α-Sn [Fd-3m], (110) surface, 4.7 Å film, hydrogen-capped
functional: GGA-PBE
electron affinity: 3.75 eV

In5GaPAs5 [P3m1], neutral As-on-In antisite (site 5 of 5), 36-atom cell
functional: LDA
net spin moment of the cell: 0.090 μB
largest spin moment on one atom: 0.021 μB

(0001)-oriented 4H-germanium surface, 13.4 Å film, hydrogen-capped
functional: GGA-PBE
distance between the film's outermost nuclei other than H: 10.70 Å
shortest distance between two atoms other than H: 2.476 Å

Hf1 Mo1 N2 [P-6m2, hexagonal]
functional: PET-MAD-S 1.6 (machine-learned potential)
shear modulus (Hill average): 154.4 GPa
Young's modulus (Hill average): 378.2 GPa
elastic constant C11: 438.2 GPa
elastic constant C12: 140.4 GPa
elastic constant C13: 96.37 GPa
elastic constant C33: 519.1 GPa

As5 Ga1 In4 [R3m, rhombohedral]
functional: MACE-MPA-0+D3(BJ) (machine-learned potential)
elastic constant C44: 18.59 GPa
Poisson's ratio (Hill average): 0.337
Vickers hardness (empirical estimate): 3.191 GPa
longitudinal speed of sound in a polycrystal: 3.976 km/s
transverse speed of sound in a polycrystal: 1.972 km/s
elastic Debye temperature: 218.0 K

O6 Sn1 Sr2 Ti1 [P4/mmm, tetragonal]
functional: vdW-DF-C09
energy of formation: -3.01 eV/atom

Cl8 Hf1 Zr1 [P2, monoclinic]
functional: PBE+D3(BJ)
volume: 27.4 Å³/atom

CdCl2, Sb substituting for Cd in a sheet, 14.3% Sb
functional: HSE06@PBE
ionization energy: 5.14 eV

Al1 In3 N4 [Pm-3m, cubic]
functional: r2SCAN+D3(BJ)
remark: doubtful: it includes the strain energy of another functional's geometry
energy of mixing from AlN and InN in the Fm-3m structure: 212.7 meV/atom

(100)-oriented Cu3 Ni2 surface [C2/m, monoclinic], 10.8 Å film
functional: LDA
remark: doubtful
density of states within about 0.2 eV of the Fermi level: 0.929 states/eV per atom

Bi1 O2 Te1 Y1 [I4mm, tetragonal]
functional: LDA
lattice constant a: 3.888 Å
lattice constant c: 12.33 Å

Si4 Ta1 Ti1 [P21/m, monoclinic]
functional: GGA-PBE
energy of formation: -0.42 eV/atom

Rb4PdPtC4 [C2/m], (010) surface, 10.7 Å film
functional: GGA-PBE
ionization energy: 1.93 eV

shcherbinaite (vanadium(V) oxide)
functional: r²SCAN
lattice constant a: 3.549 Å
lattice constant b: 11.59 Å
lattice constant c: 4.275 Å
density: 3.436 g/cm³
mean distance to the nearest neighbour: 1.697 Å
shortest distance between two atoms: 1.590 Å
measured: a = 11.512, b = 4.371, c = 3.564 Å (alpha, orthorhombic layered, Pmnm setting, X-ray diffraction, on the paper's own axes), density = 3.35 g/cm³ (orthorhombic)

C1 Ge5 Si6 [P3m1, trigonal]
functional: GGA-PBE
density of states within about 0.4 eV of the Fermi level: 0.081 states/eV per atom

Ga3PO7 [R3m], neutral O vacancy (3-fold site), 33-atom cell
functional: HSE06@PBE
calculated widest gap near the Fermi level: 4.036 eV
calculated gap between filled and empty levels: 4.036 eV